compound & symmetry & system & method & remark & result & experiment \\
\hline
CuEuH$_3$ & Pm$\bar{3}$m & - & r²SCAN & - & shear modulus 49 GPa; Young's modulus 123 GPa & - \\
alpha-SrCN2 & Pnma & - & evGW0 & - & computed band gap 6.2 eV & - \\
calcium pyrovanadate & P2$_1$/c & - & HSE06 & - & computed least direct gap 5.01 eV & Ca2V2O7 (P-1): band gap 2.67 eV (powder, UV-visible absorption edge) \\
Zn$_2$Zr$_{13}$ & P$\bar{1}$ & (1$\bar{2}$1) facet & r²SCAN & - & work function 4.0 eV & - \\
CaIn$_6$Pt$_4$ & P$\bar{6}$m2 & - & r²SCAN & - & bulk modulus 112 GPa & - \\
Al$_7$Ca$_2$ & R$\bar{3}$m & - & r²SCAN & - & formation energy -0.2 eV per atom & - \\
Au$_5$Ca & F$\bar{4}$3m & (211) facet & r²SCAN & - & surface energy 0.9 J/m² & - \\
Ga$_3$Ni$_7$ & C2/m & - & r²SCAN & the magnetic order is undecided & magnetic moment 0.0 μB per atom & - \\
InLa$_2$Ni$_2$ & Pbam & - & r2SCAN+rVV10 & - & shear modulus 27 GPa; Young's modulus 71 GPa & - \\
Ba2LuNbO6 & Fm-3m & - & r²SCAN & - & bulk modulus 154 GPa & - \\
Al$_{32}$Ge$_{16}$S$_{15}$Se & P$\bar{4}$ & - & r2SCANh & - & formation energy -0.5 eV per atom & - \\
AsCdRh$_6$Si$_3$ & P$\bar{6}$m2 & - & r²SCAN & - & formation energy -0.7 eV per atom & - \\